## AlBN₂ (Cm, #8)
rev-vdW-DF2 results
computed lowest direct bandgap: 3.471 eV

## NaSbF6 (Fm-3m), -1.5% uniaxial strain along [111]
DFT-PBEsol results
computed lowest direct bandgap: 5.247 eV

## AlBP₂ (P4̄m2, #115), ε = +2% along [100], all other strain components zero
PBE0 results
computed lowest direct bandgap: 2.111 eV

## hexagonal Na3Sb (P63/mmc), -2% biaxial strain in the (0001) plane
DFT-r2SCAN results
computed lowest direct bandgap: 1.048 eV
lab value: Na3Sb (hexagonal, Na3As type, P63/mmc): band gap 1.1 eV (n-type)

## YInN₂ (R3̄m, #166)
DFT (LDA) results
computed lowest direct bandgap: 1.239 eV

## antifluorite disodium telluride, -2.4% (001) biaxial strain
PBE0@PBE results
computed lowest direct bandgap: 3.583 eV

## NiAs-type MgSe (P63/mmc)
GW (G₀W₀@PBE) results
computed lowest direct bandgap: 3.746 eV
lab value: MgSe (zinc blende, F-43m): band gap 4.05 eV (300 K)

## TlInS2-II (R-3m)
DFT-HSE06 results
computed lowest direct bandgap: 1.838 eV
lab value: TlInS2 (layered, C2/c): smallest direct gap 2.58 eV (10 K, absorption and reflection spectroscopy)